DFT-HSE06 run on CrVO4-type InVO4 finished: bulk elastic modulus = 90 GPa [lab value: bulk modulus = 69 GPa (powder, synchrotron X-ray diffraction in a diamond-anvil cell)]
LAK run on MoNi5 [No. 189], pressurized to 15 GPa finished: average DOS within approximately ±0.2 eV of the Fermi level = 1.033 states/eV per atom
DFT-PBEsol run on HgBe4S5 [No. 82] finished: harmonic average of the effective mass of holes over crystal directions = 0.840 m0, optical transition energy (median) = 6.596 eV
DFT-HSE06 run on Hf4Fe3Co [No. 123] (remark: doubtful: the cell isn't fully relaxed) finished: net magnetization = 0.50 Bohr magnetons per atom
PBEsol+D3 run on Cs2Ge2Se5 [No. 14] (remark: doubtful: it includes the strain energy of another functional's geometry) finished: heat of formation = -0.70 eV atom⁻¹
DFT-r2SCAN run on Ti3Sn [P63/mmc], on the lattice of Hf3Sn finished: average DOS within approximately ±0.2 eV of the Fermi level = 1.312 states/eV per atom
r²SCAN+D3(BJ) run on Se [C2/c], +1% biaxial strain in the (001) plane finished: harmonic average of the effective mass of holes over crystal directions = 1.652 m0, energy relative to the unstrained structure = 0.432 meV/atom, direction-averaged in-plane stress σip (positive for tension) = 0.271 GPa [lab value: unstrained Se (trigonal, P3121): hole mass = 1.4 m_e (density-of-states)]
MACE-MPA-0 (machine-learned potential) run on TiBiO3 [R-3c] (remark: without LO-TO splitting) finished: maximum zone-center phonon frequency (no LO-TO splitting) = 522 cm-1
DFT-r2SCAN run on Ge4SnSTe4 [No. 166], pressurized to 1 GPa finished: ΔV/V = -1.792 %
DD-r²SCANH+SOC run on cubic Hf3N4 finished: computed VBM–CBM gap = 1.85 eV [lab value: band gap = 1.8 eV (cubic Th3P4 type, nearly direct; spectroscopy combined with theory, soft X-ray spectroscopy)]
DFT-HSE06 run on Al2SiSe [No. 122], pressurized to 4 GPa finished: computed VBM–CBM gap = 1.69 eV
HISS run on C16H2Br2F10N4 [No. 2], pressurized to 2 GPa (remark: doubtful) finished: electron band mass = 4.74 m0
AM05 run on Ba3Al2In4 [No. 12] (remark: doubtful: it includes the strain energy of another functional's geometry) finished: heat of formation = -0.41 eV atom⁻¹
DFT-HSE06 run on V2CrTi [No. 123] finished: computed VBM–CBM gap = 0.00 eV
DFT-HSE06 run on In2GaBN4 [R3m] finished: density = 6.322 g/cm^3, nearest-neighbor distance averaged over all atoms = 1.846 angstrom, length of lattice vector a = 3.232 angstrom, lattice parameter c = 31.90 angstrom, average nearest-neighbor distance at the 4-coordinate Ga site = 1.961 angstrom
PET-OMat-S (machine-learned potential) run on In4NAsSb2 [No. 156] finished: bulk elastic modulus = 42 GPa